Calculated properties

hexagonal tantalum diboride was studied in MS1, where its calculated VBM–CBM gap equals 0.00 eV. When it is measured, the band gap is 0 eV (metallic, no gap).

Within DFT-HSE06, BaMgBiF in P4/nmm, no. 129 (under biaxial strain of +1% in the (001) plane) is found to have a calculated VBM–CBM gap of 1.52 eV. Measurements on unstrained BaMgBiF (LaOAgS-type (1111) tetragonal, P4/nmm) find a band gap of 0.9 eV (powder, diffuse reflectance).